At the RPBE level, NiP3 (space group Im-3) (compare: mixture) shows a volume V from the Hammer–Hansen–Nørskov functional (RPBE) of 15.37 A^3/atom and a formation energy computed using the RPBE functional of -0.270 eV per atom. As measured, it has a volume of 14.92 Å³/atom (diffraction) and a formation enthalpy of -37.7 kcal/mol (298 K).